Simulation summary

We ran DFT-LDA on c-boron nitride (+2% biaxial strain in the (001) plane, other dimensions held) and found that its electron effective mass m* is 0.39 m0.

When Ga3BP4 (P-43m) is calculated with GGA-PBEsol, the mean atomic volume is 18 Å³/atom.

In experiments on unstrained GaN (P63mc), the band gap is 3.34 eV. When α-gallium nitride (-2% uniaxial strain along [0001]) is calculated with DFT-LDA, the calculated bandgap energy is 2.2 eV.

Measurements on NaRhO2 (R-3m) find a band gap of 1.8 eV (298 K, UV-vis diffuse reflectance). When O3-NaRhO2 (R-3m) is calculated with GW (G₀W₀@PBE), the calculated bandgap energy is 2.5 eV.

We ran GGA-PBEsol on cubic N1 Sc4 Se3 (Pm-3m, #221) and found that its mean atomic volume is 18 Å³/atom.

When wurtzite beryllium sulfide is calculated with LDA (VWN), the electron effective mass m* is 0.41 m0.

Experiment gives unstrained LiAlO2 (P41212) a volume of 10.43 Å³/atom (345 K, diffraction). We ran MACE-MPA-0 (machine-learned potential) on layered α-lithium aluminate (-0.8% biaxial strain in the (11-20) plane) and found that its mean atomic volume is 8 Å³/atom.

We ran PBE+SOC on zinc-blende GaSb (F-43m) (-2% biaxial strain in the (001) plane) and found that its mean atomic volume is 29 Å³/atom.

We ran GGA-PBEsol on rhombohedral magnesium zinc oxide (MgZnO2) (R-3m, #166) (+0.8% uniaxial strain along [1-100]) and found that its mean atomic volume is 10 Å³/atom.

Experimentally, Ir (Fm-3m) has a shear modulus of 220 GPa (298 K), a Young's modulus of 538 GPa (fcc, 298 K), a C11 of 596 GPa (0 K) and a C12 of 242 GPa (fcc, 298 K). We ran DFT-LDA on fcc iridium and found that its electronic DOS in a window of about ±0.2 eV centered on the Fermi energy is 0.881 states/eV per atom, its avg. Fermi velocity v_F is 8.148 10⁵ m/s, its Hill shear modulus is 253.7 GPa, its Young's modulus (Voigt–Reuss–Hill average) is 629.4 GPa, its elastic constant C11 is 674.2 GPa and its elastic constant C12 is 268.8 GPa.

When HfZrNi4Si4 (Cmmm) is calculated with GGA-PBEsol, the mass density is 7.688 g/cm³, the mean nearest-neighbour (NN) spacing is 2.369 Å, the unit-cell edge length a is 5.266 Å, the lattice constant b is 9.613 Å, the unit-cell edge length c is 5.263 Å and the average distance between Zr and its 16 nearest neighbours is 2.957 Å.

In the lab, VB2 (P6/mmm) shows a Young's modulus of 510 GPa. When AlB2-type VB2 (P6/mmm) is calculated with GGA-PBEsol, the electronic DOS in a window of about ±0.4 eV centered on the Fermi energy is 0.393 states/eV per atom, the Hill shear modulus is 256.0 GPa, the Young's modulus (Voigt–Reuss–Hill average) is 597.5 GPa, the elastic constant C11 is 711.7 GPa, the elastic constant C12 is 127.0 GPa and the elastic constant C13 is 132.7 GPa.

When hexagonal tantalum tungsten ruthenium carbide (TaWRuC) (P-6m2, #187) is calculated with PET-MAD-S 1.6 (machine-learned potential), the Hill shear modulus is 119.8 GPa, the Young's modulus (Voigt–Reuss–Hill average) is 314.6 GPa, the elastic constant C11 is 451.3 GPa, the elastic constant C12 is 142.7 GPa, the elastic constant C13 is 203.1 GPa and the elastic constant C33 is 544.4 GPa.

In experiments on Li2Se (Fm-3m), the volume is 18.05 Å³/atom (diffraction). We ran r2SCAN+D4 on antifluorite lithium selenide (Fm-3m, #225) and found that its mean atomic volume is 18 Å³/atom.

When tetragonal tantalum niobium carbide (TaNbC2) (P4/mmm, #123) is calculated with PET-OMAD-S (machine-learned potential), the polycrystalline transverse sound velocity is 3.554 km s⁻¹ and the Debye temperature from elastic constants is 531.0 K.

Measurements on unstrained SnO2 (rutile, P42/mnm) find a highest zone-centre phonon of 779.2 cm⁻¹ (powder, Raman). We ran GGA-PBEsol on cassiterite (tin dioxide) (-1% biaxial strain in the (001) plane) (remark: without LO-TO splitting) and found that its highest Γ-point phonon frequency is 752 cm-1.